Crystal; Space group; measured; Theory; Formation enthalpy [eV per atom]
Y11Au4In9; Cmmm; -; r²SCAN; -0.76
C16H13ClFN3O2S; P-1; -; r²SCAN+rVV10; -0.12
AuIr(SO4)2; C2/m; -; r²SCAN; -0.94
Ba2Ag3Te4; Cmce; -; r²SCAN+rVV10; -0.98
Ca2NiPtP2; Pmc21; -; r²SCAN; -1.15
Cu3PO4; I-42m; -; r²SCAN; -1.19
BiSBr (bismuth sulfobromide); Pnma; formation enthalpy = -0.581 eV per atom (give or take 0.02, at 298 K, from decomposition pressures); r²SCAN+rVV10; -0.64
FeCo3; Imma; -; r²SCAN; -0.11
ZrNi12Al3; P4/mmm; -; r²SCAN; -0.42
Np2Ir3Zn; R-3m; -; r²SCAN; -0.70
Ga2Sn2Se5; Pna21; -; r²SCAN+rVV10; -0.60
Y5Sc4Rh4; I4/m; -; r²SCAN; -0.61